Calculated properties

We ran PET-OMAD-S (machine-learned potential) on antiperovskite Sc3InB (remark: without LO-TO splitting) and found that its highest Γ-point phonon frequency is 436 cm^-1.
When CdHgSSe (P3m1) is calculated with Stillinger-Weber (force field) (remark: without LO-TO splitting), the highest Γ-point phonon frequency is 344 cm^-1.
We ran modified Tersoff (force field) on hexagonal diamond silicon (P63/mmc) (applied [1-100]–[11-20] shear of +0.75%) (remark: without LO-TO splitting) and found that its highest Γ-point phonon frequency is 616 cm^-1. Measurements on unstrained Si (4-layer polytype, P63/mmc) find a highest zone-centre phonon of 516 cm⁻¹ (powder, Raman at room temperature).
We ran PBEsol on rock-salt RbCl (Fm-3m) (remark: without LO-TO splitting) and found that its highest Γ-point phonon frequency is 114 cm^-1. Experiment gives RbCl (Fm-3m) a highest zone-centre phonon of 118 cm⁻¹ (film, far-infrared transmission).
When zinc-blende aluminum arsenide (uniaxially strained by -1.6% along [001]) is calculated with PET-OMAD-S (machine-learned potential) (remark: without LO-TO splitting), the highest Γ-point phonon frequency is 353 cm^-1. In the lab, unstrained AlAs (zinc blende, F-43m) shows a highest zone-centre phonon of 363 cm⁻¹ (Raman).
We ran PET-MAD-S 1.6 (machine-learned potential) on NbWMo2 (Fm-3m) (remark: without LO-TO splitting) and found that its highest Γ-point phonon frequency is 209 cm^-1.
When copper disulfide (Pnnm) is calculated with PBEsol (remark: without LO-TO splitting), the highest Γ-point phonon frequency is 504 cm^-1. Measurements on CuS2 (Pa-3) find a highest zone-centre phonon of 512 cm⁻¹ (powder, Raman scattering in a diamond anvil cell).
When LaZn3 (Pm-3m) is calculated with PBEsol (remark: without LO-TO splitting), the highest Γ-point phonon frequency is 154 cm^-1.
We ran PBEsol on ScYN2 (R3m) (remark: without LO-TO splitting) and found that its highest Γ-point phonon frequency is 594 cm^-1.
When TaNbN (P3m1) is calculated with PBEsol (remark: without LO-TO splitting), the highest Γ-point phonon frequency is 559 cm^-1.
We ran LDA on B1 lanthanum monoselenide (remark: without LO-TO splitting) and found that its highest Γ-point phonon frequency is 193 cm^-1.
We ran EAM (force field) on ZrWAl6 (P4/mmm) (remark: doubtful: it relaxed to a cell whose proportions differ from the given one's by over 8%; without LO-TO splitting) and found that its highest Γ-point phonon frequency is 271 cm^-1.
When W2IrCu (Pmm2) is calculated with PBEsol (remark: without LO-TO splitting), the highest Γ-point phonon frequency is 230 cm^-1.
When alpha-tin is calculated with PET-OMAD-S (machine-learned potential) (remark: without LO-TO splitting), the highest Γ-point phonon frequency is 183 cm^-1. When Sn (alpha-Sn, diamond structure, Fd-3m) is measured, the highest zone-centre phonon is 197 cm⁻¹ (film, Raman spectroscopy).
We ran LDA on AlB2-type magnesium diboride (P6/mmm) (external pressure of 5 GPa) (remark: without LO-TO splitting) and found that its highest Γ-point phonon frequency is 722 cm^-1.
When cristobalite-type boron phosphate (I-4) is calculated with PET-OMAD-S (machine-learned potential) (remark: without LO-TO splitting), the highest Γ-point phonon frequency is 1090 cm^-1.